Computed values

Formula & Symmetry & Method & Bulk modulus B$_0$ [GPa] & experiment \\
\hline
L11 PtCu & R-3m & DFT (r2SCAN) & 219 & - \\
Be$_{16}$Pd$_{15}$Mo & Fm$\bar{3}$m, No. 225 & DFT (PBEsol) & 193 & - \\
As2TeSe2 & R-3m & r2SCAN+D4 & 32 & - \\
BaClF$_5$ & I4/mcm, No. 140 & DFT (r2SCAN) & 41 & - \\
c-BN & - & DFT (r2SCAN) & 392 & bulk modulus 370 GPa (cubic) \\
Re9Os9B2 & P-6m2 & DFT (r2SCAN) & 408 & - \\
CrVTiZrGe$_2$ & P2$_1$/m, No. 11 & DFT (r2SCAN) & 127 & - \\
Ni$_3$Cs$_2$F$_8$ & C2/m, No. 12 & r2SCAN+U & 47 & - \\
In$_2$Pd$_4$Co$_2$Hf$_2$Sc$_3$Sb$_3$ & I$\bar{4}$m2, No. 119 & r2SCAN+rVV10 & 118 & - \\
NbTaO$_4$ & P2$_1$, No. 4 & DFT (r2SCAN) & 242 & - \\
MnCrTiC & P4/nmm, No. 129 & DFT (r2SCAN) & 125 & - \\
Fe$_3$Ag$_4$LiF$_{14}$ & R$\bar{3}$m, No. 166 & DFT (r2SCAN) & 70 & - \\
AlWO2Cl4 & C2/m & r2SCAN+U+rVV10 & 44 & - \\
Cr$_6$Ti$_5$HfGe$_6$ & P$\bar{6}$2m, No. 189 & DFT (r2SCAN) & 118 & - \\
Fe$_3$O$_4$ & C2/m, No. 12 & r2SCAN+U & 182 & Fe3O4 (magnetite, Fd-3m): bulk modulus 186 GPa (K' fixed at 4, high-pressure X-ray diffraction) \\
Ni$_3$O$_4$ & Cmmm, No. 65 & r2SCAN+U & 165 & - \\
RuTiLaO$_6$ & P312, No. 149 & DFT (r2SCAN) & 149 & - \\
Mn$_3$B$_7$O$_{13}$I & F$\bar{4}$3c, No. 219 & r2SCAN+U & 159 & - \\
AlGaNi & F$\bar{4}$3m, No. 216 & DFT (r2SCAN) & 125 & - \\
PtSc & R$\bar{3}$m, No. 166 & DFT (r2SCAN) & 129 & - \\
MgVSiO4 & Imma & r2SCAN+U & 179 & - \\
Co2ZnAl & Fm-3m & DFT (r2SCAN) & 159 & - \\
IrCo & Pnma, No. 62 & DFT (r2SCAN) & 267 & - \\
LiBeAs & P4/nmm & DFT (r2SCAN) & 57 & - \\
Mn$_3$V$_3$C & Fd$\bar{3}$m, No. 227 & DFT (PBEsol) & 261 & - \\
Fe4RhPd & P3m1 & DFT (r2SCAN) & 187 & - \\
Co$_2$Si$_3$ & P$\bar{3}$m1, No. 164 & DFT (r2SCAN) & 210 & - \\
AcFe2Ge2 & C2/m & DFT (r2SCAN) & 82 & - \\
HfPaRb$_2$Te$_6$ & Fm$\bar{3}$m, No. 225 & r2SCAN+rVV10 & 46 & - \\
CrCoSi & Pnma & DFT (r2SCAN) & 169 & - \\
SrSnGe3 & R-3m & r2SCAN+rVV10 & 53 & - \\
Cr$_2$GeC MAX phase & - & DFT (PBEsol) & 207 & bulk modulus 169 GPa (powder, synchrotron XRD in a diamond anvil cell to 48 GPa) \\